DFT results

Formula	Symmetry	Case	measured	Method	Result
BaPb3SnS5	R3m	-	-	r²SCAN+rVV10	electron density-of-states effective mass 0.29 m_0; smallest principal value of the conduction-band effective mass tensor 0.24 m_0; maximum directional electron effective mass 0.61 m_0; vertical energy gap from the conduction band edge to the next band up 0.90 eV; DOS effective mass m$_{d}$* for holes 0.76 m_0; smallest principal effective mass of holes 0.35 m_0
Na3PO4	I-42m	-	-	r²SCAN+rVV10	static relative permittivity 4.7
TlPb2SbTe4	Cmmm	-	-	r²SCAN+rVV10	mass per unit volume 7.70 g/cc; formation energy with respect to competing phases 3 meV per atom; cohesive energy E$_{c}$ 3.03 eV atom⁻¹
Zn2Ti3O8	R-3m	-	-	r²SCAN	ε$_{∞}$ 5.36; lowest optical phonon frequency ω$_{opt}$(Γ) -87 1/cm; highest Γ-point phonon frequency including LO–TO splitting 738 1/cm
AuSnSb	P2$_{1}$3	spin-restricted	-	r²SCAN	volume per atom 25.0 Å³ per atom
chalcopyrite AgAlTe$_{2}$	-	-	-	r²SCAN+rVV10	electron density-of-states effective mass 0.14 m_0; smallest principal value of the conduction-band effective mass tensor 0.14 m_0; maximum directional electron effective mass 0.15 m_0; vertical energy gap from the conduction band edge to the next band up 0.48 eV; DOS effective mass m$_{d}$* for holes 0.59 m_0; smallest principal effective mass of holes 0.41 m_0
Ac$_{3}$Te$_{4}$	I$\bar{4}$3d	-	-	r²SCAN	E$_{form}$ -1.87 eV atom⁻¹
ZnO$_{2}$	Pa$\bar{3}$	-	-	r²SCAN	ε$_{∞}$ 3.79; lowest optical phonon frequency ω$_{opt}$(Γ) 132 1/cm; highest Γ-point phonon frequency including LO–TO splitting 882 1/cm; average frequency ω$_{avg}$ of the polar lattice vibrations 254 1/cm
AgScS$_{2}$	R$\bar{3}$m	-	-	r²SCAN, of the electrons alone, at long wavelengths	birefringence magnitude 0.135; index of refraction 2.835
Ta$_{5}$As$_{4}$	I4/m	-	-	r²SCAN	E$_{form}$ -0.60 eV atom⁻¹
CaGaGeH	P3m1	-	-	PBE	mass per unit volume 4.25 g/cc; formation energy with respect to competing phases -10 meV per atom; cohesive energy E$_{c}$ 3.06 eV atom⁻¹
ordered HgTe$_{0.5}$S$_{0.5}$	I$\bar{4}$2d	temperature: 300	-	r²SCAN	undoped Seebeck coefficient at 300 K on which both scattering models agree -75 uV/K
L12 ScAl$_{3}$	Pm$\bar{3}$m	-	-	r²SCAN	net magnetization 0.00 Bohr magnetons per atom
PdGa$_{5}$	I4/mcm	-	volume = 17.33 Å³/atom (diffraction)	r²SCAN+rVV10	volume per atom 16.9 Å³ per atom
RhTeBr	P4$_{2}$/mmc	-	-	r²SCAN	net magnetization 0.00 Bohr magnetons per atom
Hf(CN$_{2}$)$_{2}$	I4/mmm	-	-	r²SCAN	calculated band gap 0.81 eV
Mg$_{6}$Al$_{6}$Ge$_{4}$S$_{19}$	Pm	-	-	HSE06	calculated minimum direct energy gap 2.69 eV
MgNi$_{2}$Sn	Fm$\bar{3}$m	-	-	r²SCAN	r2SCAN resistivity of a square wire of width 8 nm at 300 K 21.0 micro-ohm cm
CsKAu$_{2}$S$_{2}$	Amm2	-	-	r²SCAN+rVV10	volume per atom 29.7 Å³ per atom
half-Heusler ZrCoBi	-	-	-	PET-OMAD	(∂P/∂T)_V at 300 K (MLIP) 3.46 MPa/K
TiAuGa	P63/mmc	-	-	r²SCAN+rVV10	net magnetization 0.00 Bohr magnetons per atom
Tc$_{2}$Os$_{7}$C	P$\bar{6}$m2	-	-	r²SCAN	bulk modulus B 412 GPa; modulus of elasticity in shear 255 GPa; E-modulus 633 GPa
KBa$_{2}$LuSi$_{2}$O$_{8}$	C2/c	-	-	r²SCAN	mass per unit volume 5.27 g/cc; formation energy with respect to competing phases 3 meV per atom; cohesive energy E$_{c}$ 6.18 eV atom⁻¹
Mg$_{2}$Pd	Pnma	wavelength: 633, thickness: 10	-	r²SCAN	lowest of the three principal plasma energies 5.69 eV; R(633 nm) 80 %; −Re(ε)/Im(ε) at a wavelength of 633 nm 1.65; lightness index L* 91; a* (+ red, − green) -3; CIELAB yellow-blue coordinate b* 12